Computed values

AM05 predicts that elemental sulfur (#152) has a calculated widest gap near the Fermi level of 2.459 eV and a calculated gap between filled and empty levels of 2.459 eV. Measurements on S (orthorhombic, Fddd) find a band gap of 2.6 eV.
LDA predicts that PbZnS2 (#166) (-4.5% biaxial strain in the (0001) plane, indexed on the ordered cell) has a calculated widest gap near the Fermi level of 0.797 eV and a calculated gap between filled and empty levels of 0.797 eV.
PBE+D3 gives a V_Ge^× center in hexagonal germanium(IV) oxide (27 atoms/cell) a calculated widest gap near the Fermi level of 1.539 eV and a calculated gap between filled and empty levels of 0.440 eV. Experiment gives undoped GeO2 (hexagonal, quartz type, P3121) a band gap of 6.6 eV.
LAK gives HgCd2S2Se (#156) a calculated widest gap near the Fermi level of 0.876 eV and a calculated gap between filled and empty levels of 0.876 eV.
r²SCAN predicts that lithium tetrathiophosphate (#121) has a calculated widest gap near the Fermi level of 3.274 eV and a calculated gap between filled and empty levels of 3.274 eV.
r²SCAN gives an In_Ga^× center in InGaS2 (#31) (32 atoms/cell) a calculated widest gap near the Fermi level of 1.752 eV and a calculated gap between filled and empty levels of 1.752 eV.
HSE06@PBE predicts that Li2TaNbO6 (#146) has a calculated widest gap near the Fermi level of 5.511 eV and a calculated gap between filled and empty levels of 5.511 eV.
PBE+D3(BJ) predicts that a Te_Se^× center (3-fold site) in a sheet of Bi4Te3Se3 (20 atoms/cell) has a calculated widest gap near the Fermi level of 0.912 eV and a calculated gap between filled and empty levels of 0.912 eV.
GGA-PBE predicts that a Ge_Si^× center (site 2 of 2) in GeSi3O8 (#71) (36 atoms/cell) has a calculated widest gap near the Fermi level of 3.439 eV and a calculated gap between filled and empty levels of 3.439 eV.
LDA gives a neutral O vacancy in GeSiO4 (I-4) (30-atom cell) a calculated widest gap near the Fermi level of 4.268 eV and a calculated gap between filled and empty levels of 4.268 eV.
GGA-PBE predicts that NaLiC2 (#44) has a calculated widest gap near the Fermi level of 3.483 eV and a calculated gap between filled and empty levels of 3.483 eV.
GGA-PBE gives a Ti_Sr^× center in cubic strontium titanium trioxide (#221) (40 atoms/cell) a calculated widest gap near the Fermi level of 1.703 eV and a calculated gap between filled and empty levels of 0.000 eV. When undoped SrTiO3 (Pm-3m) is measured, the band gap is 3.2 eV (bulk).
HSE06@PBE gives In substituting for Ga (site 3 of 5) in Ga5AlAs6 (P3m1) (1 in 15) a calculated widest gap near the Fermi level of 1.231 eV and a calculated gap between filled and empty levels of 1.231 eV.
GGA-PBE gives a V_Al^× center (site 2 of 3) in GaAl3O6 (#8) (30 atoms/cell) a calculated widest gap near the Fermi level of 3.520 eV and a calculated gap between filled and empty levels of 0.000 eV. When GaAl3O6 (alloy, R-3c) is measured, the band gap is 7.88 eV (film, XPS energy-loss onset).
r²SCAN gives Ga4P2AsSb (#38) a calculated widest gap near the Fermi level of 0.447 eV and a calculated gap between filled and empty levels of 0.447 eV.
HSE06@PBE gives Ge3Si3N8 (#146) a calculated widest gap near the Fermi level of 4.606 eV and a calculated gap between filled and empty levels of 4.606 eV.
r²SCAN gives In2Ga3AlN6 (#156) a calculated widest gap near the Fermi level of 0.915 eV and a calculated gap between filled and empty levels of 0.915 eV.
HSE06@PBE predicts that a P_N center in w-boron nitride (site fraction 1/18) has a calculated widest gap near the Fermi level of 5.513 eV and a calculated gap between filled and empty levels of 5.513 eV. In experiments on undoped BN (phase not stated), the band gap is 6.4 eV (300 K, indirect).
PW91 predicts that titanium cobalt antimonide (#160) (-2% biaxial strain in the (111) plane, indexed on the ordered cell) has a calculated widest gap near the Fermi level of 1.067 eV and a calculated gap between filled and empty levels of 1.067 eV.
GGA-PBEsol gives a sheet of MoSSe a calculated widest gap near the Fermi level of 1.687 eV and a calculated gap between filled and empty levels of 1.687 eV.
SCAN predicts that N substituting for O in calcite-type InBO3 (R-3c) (16.7% N) has a calculated widest gap near the Fermi level of 1.598 eV and a calculated gap between filled and empty levels of 1.598 eV. Experimentally, undoped InBO3 (R-3c) has a band gap of 5.4 eV (powder).
HSE06 predicts that a Ge_Si center in lithium calcium orthosilicate (#121) (site fraction 1/4) has a calculated widest gap near the Fermi level of 6.821 eV and a calculated gap between filled and empty levels of 6.821 eV.
HSE06@PBE gives a V_Ge^× center (site 3 of 3) in GeSi3 (#6) (24 atoms/cell) (remark: doubtful: the cells may differ in a second way, such as a distortion that only some of them made, so their differences needn't come from the stated change) a calculated widest gap near the Fermi level of 0.755 eV and a calculated gap between filled and empty levels of 0.755 eV.
GGA-PBE predicts that a Cl_O center (next to 3 Nb) in B-diniobium pentoxide (site fraction 1/20) has a calculated widest gap near the Fermi level of 2.446 eV and a calculated gap between filled and empty levels of 0.000 eV. As measured, undoped Nb2O5 (phase not stated) has a band gap of 3.4 eV (approximate).
PBE0@PBE gives a neutral As-on-Al antisite in Al4AsP3 (P-43m) (32-atom cell) (remark: doubtful) a calculated widest gap near the Fermi level of 1.103 eV.
GFN1-xTB (tight binding) predicts that B4N3P (#8) has a calculated widest gap near the Fermi level of 3.676 eV and a calculated gap between filled and empty levels of 3.676 eV.
MS2 predicts that tetragonal lead(II) titanate (#99) has a calculated widest gap near the Fermi level of 1.937 eV and a calculated gap between filled and empty levels of 1.937 eV.
r2SCANh gives a neutral Si vacancy (site 1 of 2) in Sn3GeSi2N8 (Pm) (28-atom cell) (remark: doubtful: the moment doesn't fit the electron count, so bands are partly filled on this k-mesh) a calculated widest gap near the Fermi level of 0.351 eV, a calculated gap between filled and empty levels of 0.000 eV, a net spin moment of the cell of 3.25 μB and a largest spin moment on one atom of 0.869 μB.
vdW-DF predicts that Ta substituting for W in hexagonal WO3 (P6/mmm) (16.7% Ta) has a calculated widest gap near the Fermi level of 0.615 eV and a calculated gap between filled and empty levels of 0.000 eV. In the lab, WO3 (P6/mmm) shows a band gap of 2.81 eV (nanostructure, UV-vis diffuse reflectance).
GGA-PBEsol gives InGaAl2O6 (#146) a calculated widest gap near the Fermi level of 3.044 eV and a calculated gap between filled and empty levels of 3.044 eV.
HSE06@PBE gives GaAlN2 (P3m1) a calculated widest gap near the Fermi level of 3.687 eV and a calculated gap between filled and empty levels of 3.687 eV.
HSE06 predicts that Mo substituting for Ta in Ta2O5 (Pbam) (1 in 8) has a calculated widest gap near the Fermi level of 2.119 eV, a calculated gap between filled and empty levels of 1.589 eV, a net spin moment of the cell of 1 μB and a largest spin moment on one atom of 0.775 μB. In experiments on undoped Ta2O5 (phase not stated), the band gap is 4.0 eV.